Calculated properties

formula & symmetry & method & cell volume per atom [Å³ per atom] & measured \\
\hline
Au3Sn2Sb & P63/mmc & r2SCAN+rVV10 & 23 & - \\
K3Pb5ThF17 & Pm & r²SCAN & 16 & - \\
MgIn2Se2I2 & R-3m & r2SCAN+rVV10 & 32 & - \\
Lu3SbTe2 & P-3m1 & vdW-DF-cx & 27 & - \\
Li2PdH3 & Immm & r²SCAN & 9 & - \\
Er2SiO4Se & Pbcm & r²SCAN & 14 & - \\
LiFeRhSi3 & P-3m1 & r²SCAN & 12 & - \\
YMg3Si4 & Amm2 & r²SCAN & 20 & - \\
Ti5WO13 & P-1 & HSE06 & 11 & - \\
beta-oxovanadium(V) phosphate & Pnma & HSE06 & 13 & volume = 11.87 Å³/atom (diffraction) \\
BaSn2P2 & R-3m & r2SCAN+rVV10 & 27 & - \\
Cs28HgZn7P14 & R3 & HSE06 & 45 & - \\
Y4Sc3Mg & P-6m2 & PBEsol & 27 & - \\
Cr3CN2 & P-62m & r²SCAN & 8 & - \\
Ga4Hf3Ge2O16 & C2/m & r²SCAN & 11 & - \\
Mg3NbN3F & R3m & r²SCAN & 11 & - \\